Simulation summary

- CdB<sub>2</sub>O<sub>4</sub> (Cccm, orthorhombic), under uniaxial strain of +1.6% in the [100] direction: LMBJ calculated smallest direct gap 6.052 eV
- CdSnAsSb (R3m): HSE12 lowest optical phonon at the zone centre (negative if imaginary) 40.54 cm⁻¹
- WRuAl (I4mm): DFT-LDA volume 13.8 Å³/atom
- Hf2ZrN2 (R-3m): OFR2 energy of formation -1.67 eV/atom
- Rb2BaSrI6 (R3): MACE-MPA-0 (machine-learned potential) volume 54.2 Å³/atom
- rock-salt TiC (Fm-3m), +2% uniaxial strain along [111], other dimensions held: DFT-LDA density of states within about 0.2 eV of the Fermi level 0.157 states/eV per atom, mean Fermi velocity 5.300 10⁵ m/s, energy relative to the unstrained cell 6.216 meV/atom, uniaxial stress, positive in tension 10.29 GPa
- Co-Rh-Pd compound CoRh<sub>2</sub>Pd (I-4m2, tetragonal): SevenNet-l3i5 (machine-learned potential) (remark: without LO-TO splitting) top optical phonon 189 cm-1
- alpha-FeSi<sub>2</sub>, under uniaxial strain of -1% in the [001] direction: vdW-DF3-opt1 calculated band gap 0.00 eV; vs experimental value: unstrained FeSi2 (beta (orthorhombic), Cmce): band gap = 0.81 eV (single crystal, 70 K, optical transmission)